{"formula": "SnNS3", "sg": "R-3", "case": "ε_[11-20] = -2.4%, uniaxial", "xc": "r2SCAN+rVV10", "mean atomic volume [Å³/atom]": 20.0}
{"formula": "In8B2AsPSb8", "sg": "C222", "xc": "MACE-MPA-0 (machine-learned potential)", "mean atomic volume [Å³/atom]": 30.5}
{"formula": "zirconium tin carbide MAX phase", "xc": "r2SCAN+SOC", "mean atomic volume [Å³/atom]": 18.1}
{"formula": "C7H11NO4", "sg": "P21", "case": "pressure: 1 GPa", "experiment": "C7H11NO4 (P21) at ambient pressure: volume 8.09 Å³/atom (100 K, diffraction)", "xc": "HSE06+D3(BJ)", "mean atomic volume [Å³/atom]": 7.6}